PET-OMAD-S (machine-learned potential) predicts that Ta2SiC (P4/mmm) has a bulk modulus of 220 GPa.

PET-OMat-S (machine-learned potential) predicts that cubic perovskite strontium titanate (in the CaTiO3 lattice) has a bulk modulus of 201 GPa. Measurements on unstrained SrTiO3 (cubic perovskite, Pm-3m) find a bulk modulus of 177 GPa (resonant ultrasound spectroscopy).

MACE-MPA-0 (machine-learned potential) gives HgCd3Mg2Te6 (Cm) a bulk modulus of 33 GPa.

MACE-MPA-0 (machine-learned potential) gives SnTi2Sr3O9 (P-3m1) a bulk modulus of 161 GPa.

PET-OMat-S (machine-learned potential) gives InCuNi2 (Amm2) a bulk modulus of 141 GPa.

EAM (force field) predicts that AuNi2 (I4/mmm) has a bulk modulus of 141 GPa.

DFT (PBE) gives PbFCl-type SrFCl a bulk modulus of 47 GPa. In the lab, it shows a bulk modulus of 61 GPa.

PET-OMat-S (machine-learned potential) predicts that ordered TaW1.5Mo0.5C3 (Cm) has a bulk modulus of 336 GPa.

PET-OMAD-S (machine-learned potential) gives PbGeC2 (P-4m2) a bulk modulus of 132 GPa.

WC gives BC8 carbon a bulk modulus of 402 GPa. In the lab, C (diamond, Fd-3m) shows a bulk modulus of 442 GPa (isothermal).

PET-OMat-S (machine-learned potential) gives BiInNi2O6 (R3) a bulk modulus of 140 GPa.

PET-MAD-S 1.6 (machine-learned potential) predicts that CdZnW2O8 (P2) has a bulk modulus of 134 GPa.

PET-MAD-S 1.6 (machine-learned potential) gives Cs4SeS4 (P-43m) a bulk modulus of 15 GPa.

PET-OMAD-S (machine-learned potential) gives TaSiC2 (P3m1) a bulk modulus of 204 GPa.

r2SCAN meta-GGA predicts that ordered InP0.5As0.5 (P3m1) has a bulk modulus of 62 GPa.

DFT-LDA gives GeAs2STe3 (R3m) a bulk modulus of 48 GPa.

PET-MAD-S 1.6 (machine-learned potential) gives InGaS2 (P4/mmm) a bulk modulus of 62 GPa.

EAM (force field) predicts that FeCoNi2 (Cmmm) has a bulk modulus of 164 GPa.

r2SCAN meta-GGA predicts that L12 SnPt3 has a bulk modulus of 223 GPa.

r2SCAN+rVV10 predicts that zinc oxide (F-43m) has a bulk modulus of 154 GPa. Measurements on ZnO (wurtzite, P63mc) find a bulk modulus of 139 GPa.

SevenNet-l3i5 (machine-learned potential) gives ordered Hf0.25Zr0.25Ti0.5Si (Pm) a bulk modulus of 145 GPa.

PET-OMat-S (machine-learned potential) gives ordered Ta0.5Nb0.5N (Pmma) a bulk modulus of 338 GPa.

MACE-MPA-0 (machine-learned potential) gives PtIr6Fe (P4/mmm) a bulk modulus of 343 GPa.

DFT (PBE) predicts that rocksalt zirconium nitride (at 10 GPa) has a bulk modulus of 293 GPa. As measured, ZrN (Fm-3m) at ambient pressure has a bulk modulus of 216 GPa (single crystal, from measured single-crystal elastic constants).

SevenNet-l3i5 (machine-learned potential) predicts that Zn5CuO6 (P-4m2) has a bulk modulus of 130 GPa.

MACE-MPA-0 (machine-learned potential) gives ordered FeSn0.5Si0.5 (P-6m2) a bulk modulus of 126 GPa.

PET-OMat-S (machine-learned potential) predicts that ordered Cd0.5Hg0.5S0.5Te0.5 (P3m1) has a bulk modulus of 39 GPa.

PET-OMat-S (machine-learned potential) predicts that NbSnH4 (R-3m) has a bulk modulus of 90 GPa.

DFT (PBE) predicts that 2H-CuGaO2 (P63/mmc) has a bulk modulus of 149 GPa. Measurements on CuGaO2 (delafossite, R-3m) find a bulk modulus of 202 GPa (powder).

DFT (PBE) gives SnCSi6 (R3m) a bulk modulus of 92 GPa.

optB88-vdW predicts that MoSeTe (P63mc) has a bulk modulus of 43 GPa.

SevenNet-l3i5 (machine-learned potential) predicts that TiMo2AlCo8 (P3m1) has a bulk modulus of 218 GPa.